Simulation summary

Task: estimate the DFT-PBEsol result for a (001) film of Ir6NiGa5 (about 13 Å thick ({110} on the underlying cubic axes), with In for the outermost Ga).
Answer: magnetic moment per atom 0.1 μB per atom

Task: estimate the hybrid DFT (HSE06) result for I substituting for Se (site 1 of 3) in CdHg3Se4 (Pmn21) (1 in 16) (remark: doubtful: it includes the strain energy of another functional's geometry).
Answer: substitution energy E_sub 0.5 eV

Task: estimate the DFT (r2SCAN) result for In-site Pb (Pb_In) in monoclinic Ni2Au2In (C2/c) (1 of 6 replaced).
Answer: substitution energy E_sub 0.9 eV

Task: estimate the DFT (r2SCAN) result for Nb9Pd25Au2 (Cm) (close pair).
Answer: electronic density of states near the Fermi level (within about 0.4 eV) 0.497 states/eV per atom

Q: What does PBE0 give for cubic ZnO2?
A: The calculated largest spacing between adjacent energy levels near the Fermi level is 5.247 eV and the calculated highest occupied to lowest unoccupied eigenvalue gap is 5.247 eV.
As measured, ZnO2 (Pa-3) has a band gap of 4.6 eV (nanostructure, optical absorption).

Task: estimate the DFT (LDA) result for hexagonal CaZnSi (P6_3/mmc).
Answer: electronic density of states near the Fermi level (within about 0.4 eV) 0.227 states/eV per atom

Q: What does HSE12 give for the (100) surface plane of tetragonal SrHN (I4mm) (slab thickness = 9.4 Å) (remark: doubtful: it includes the strain energy of another functional's geometry)?
A: The surface energy per unit area is 0.8 J/m².

Q: What does rVV10 give for monoclinic Co3NiSe7S (Cm)?
A: The electronic density of states near the Fermi level (within about 0.4 eV) is 0.666 states/eV per atom and the enthalpy of mixing ΔH_mix from the C2/m end members Co3NiSe8 and Co3NiS8 is 1.527 meV per atom.

Task: estimate the PET-MAD-S 1.6+D3(BJ) (machine-learned potential) result for triclinic MgHgZn2Te3Se (P1).
Answer: bulk elastic modulus 47 GPa

Q: What does DFT-PBEsol give for a (110) slab of Ir5CoAl4 (approximately 8 Å thick, with Rh on the outermost Co sites)?
A: The mean NN distance is 2.522 angstrom, the out-of-plane distance between the outermost atoms is 6.685 angstrom and the substituent–host NN distance in the slab is 2.614 angstrom.

Q: What does DFT (r2SCAN) give for Zn-site Cd (Cd_Zn) in orthorhombic Pd8AuZn2 (Immm) (1 of 6 replaced)?
A: The electronic density of states near the Fermi level (within about 0.4 eV) is 0.893 states/eV per atom.

Q: What does DFT (r2SCAN) give for monoclinic Co3GaAl2In (C2/m)?
A: The electronic density of states near the Fermi level (within about 0.4 eV) is 0.420 states/eV per atom, the spin polarisation in the vicinity of the Fermi level is 16.45 % and the maximum spin magnetic moment on a single atom is 0.462 μ_B.

Task: estimate the DFT-PBEsol result for monoclinic Cu2InAlS2Se2 (C2).
Answer: ΔHf -0.6 eV atom⁻¹

Q: What does hybrid DFT (HSE06) give for rhombohedral Cd4ZnSSe4 (R3m)?
A: The calculated direct band gap is 1.556 eV.

Task: estimate the r2SCAN+D4 result for the (100) surface plane of tetragonal SrAg5In (I-4m2) (slab thickness = 10.8 Å).
Answer: surface energy per unit area 1.0 J/m²

Q: What does r2SCAN-L give for Li on a lattice site (Li_Pd) in fcc Pd (1 of 27 replaced)?
A: The electronic density of states near the Fermi level (within about 0.4 eV) is 1.625 states/eV per atom.